cassiterite (stannic oxide), (100) slab, 4.8 Å slab; PBE; ionization potential 8.03 eV [experiment: SnO2 (rutile, P42/mnm): ionisation energy = 8.5 eV]
alpha-Ti [P63/mmc], (0001) surface, 20.4 Å film; PBE (remark: doubtful: it includes the strain energy of another functional's geometry); surface energy 2.01 J/m2 [experiment: Ti (P63/mmc): mean surface energy = 1.7 J/m²]
Ti$_8$C$_5$ [R$\bar{3}$m], boron incorporated on the carbon sublattice ($\mathrm{B_{C}}$) (site 2 of 3), substitution level 1/10; PBEsol; density of states within about 0.4 eV of the Fermi level 0.543 states/eV per atom
GaAl$_5$As$_6$ [Cm]; rev-vdW-DF2 (remark: doubtful: it includes the strain energy of another functional's geometry); formation energy -0.46 eV/atom